Computed values

When Pb2ZnSe3 in I4/mmm is calculated with LDA (remark: doubtful), the density of states within about 0.2 eV of the Fermi level is 0.061 states/eV per atom.

We ran PBE on monoclinic BeCd2HgS4 in Pm, No. 6 and found that its density is 5.116 g/cm³, its mean distance to the nearest neighbour is 2.344 Å, its lattice constant a is 5.747 Å, its lattice constant b is 3.961 Å, its lattice constant c is 8.023 Å and its β of the conventional cell is 90.06 °.

We ran r²SCAN on In2ScAlO6 in I4/m (at 4 GPa) and found that its volume is 11 Å³ per atom.

We ran PBEsol on monoclinic CsAuBr2Cl in Cm, No. 8 (-2% biaxial strain in the (100) plane) and found that its volume is 31 Å³ per atom.

We ran PET-OMAD-S (machine-learned potential) on TaVN2 in P-6m2 and found that its bulk modulus is 311 GPa.

When monoclinic CoNiAu2Sn4 in C2/m, No. 12 (-1.5% biaxial strain in the (001) plane) is calculated with SevenNet-l3i5 (machine-learned potential), the volume is 20 Å³ per atom.

When monoclinic ordered Ge0.5Si0.5O2 in P21, No. 4 (+1% biaxial strain in the (001) plane) is calculated with LDA, the hole mass (harmonic mean over directions) is 2.507 m_e, the energy relative to the unstrained cell is 0.064 meV/atom and the mean in-plane stress, positive in tension is 0.462 GPa.

We ran r²SCAN on tetragonal Cd3F2Br4 in I4/mmm, No. 139 (+2.4% biaxial strain in the (001) plane) and found that its volume is 31 Å³ per atom.

We ran PBE on orthorhombic PtNiGe2 in Pmc21, No. 26 (+1.2% biaxial strain in the (001) plane) and found that its calculated band gap is 0.0 eV.

When monoclinic Ru3Sb4 in C2/m, No. 12 is calculated with PET-OMAD-S (machine-learned potential) (remark: without LO-TO splitting), the highest zone-center phonon frequency is 236 cm⁻¹.

We ran rev-vdW-DF2 on orthorhombic V2WMoTe8 in Pmm2, No. 25 (+1.5% biaxial strain in the (010) plane, other dimensions held) (remark: doubtful) and found that its density of states within about 0.4 eV of the Fermi level is 0.543 states/eV per atom and its energy relative to the unstrained cell is 4.909 meV/atom.

When NiAs-type chromium arsenide in P63/mmc, No. 194 is calculated with PBEsol, the density is 6.880 g/cm³, the mean distance to the nearest neighbour is 2.485 Å, the lattice constant a is 3.580 Å, the lattice constant c is 5.520 Å and the mean distance from the Cr site to its 8 nearest neighbours is 2.554 Å. Measurements on CrAs (B31 (MnP type), Pnma) find a density of 6.81 g/cm³.

We ran PBEsol on GeSi3C3Sn in P3m1 (+3% biaxial strain in the (0001) plane, other dimensions held) (remark: doubtful) and found that its energy relative to the unstrained cell is 22.05 meV/atom.

When AlF3 in Pm-3m (started as R32) is calculated with LDA (remark: doubtful: it includes the strain energy of another functional's geometry), the energy relative to the Pm-3m structure is -0.01 meV/atom.

We ran r²SCAN on trigonal MgBe2P2 in P-3m1, No. 164 and found that its volume is 14 Å³ per atom.

We ran PET-MAD-S 1.6 (machine-learned potential) on monoclinic CoNi3Si8 in C2/m, No. 12 and found that its volume is 13 Å³ per atom.

When KLaHf2O6 in Amm2 (at 4 GPa) is calculated with PBE, the volume is 14 Å³ per atom.

We ran LDA on tetragonal V3Fe3Co2 in P-4m2, No. 115 (+0.5% biaxial strain in the (001) plane) and found that its volume is 11 Å³ per atom.

When cubic MgMn in Pm-3m, No. 221 is calculated with r²SCAN, the lattice constant a is 3.283 Å, the density is 3.719 g/cm³ and the mean distance to the nearest neighbour is 2.843 Å.

We ran r²SCAN on fluorite-type SiO2 in Fm-3m and found that its volume is 8 Å³ per atom. When SiO2 (P3221) is measured, the volume is 12.55 Å³/atom (diffraction).

We ran LDA on rhombohedral ordered In0.4Ga0.6N in R3m, No. 160 (remark: doubtful: the gap is so narrow that the bands may be inverted) and found that its mean electron effective mass is 0.06 electron masses.

We ran PBE+D4 on rock-salt NaF in Fm-3m and found that its Poisson's ratio (Hill average) is 0.233, its longitudinal speed of sound in a polycrystal is 5.723 km/s, its transverse speed of sound in a polycrystal is 3.379 km/s and its elastic Debye temperature is 476.9 K. Experiment gives it a Poisson's ratio of 0.233 (298 K, adiabatic, Hill average of single-crystal elastic constants, ultrasonic), a longitudinal speed of sound of 5.666 km/s (isotropic speed), a transverse speed of sound of 3.34 km/s (rock salt, polycrystal) and a Debye temperature of 488 K (rocksalt, calorimetric, low-temperature limit).

We ran PET-OMAD-S+D3(BJ) (machine-learned potential) on TaVO5 in Pmn21 (+1.6% biaxial strain in the (010) plane, other dimensions held) (remark: without LO-TO splitting) and found that its highest zone-center phonon frequency is 961 cm⁻¹.

We ran PET-OMat-S (machine-learned potential) on tetragonal TiInN2 in P4/mmm, No. 123 and found that its volume is 11 Å³ per atom.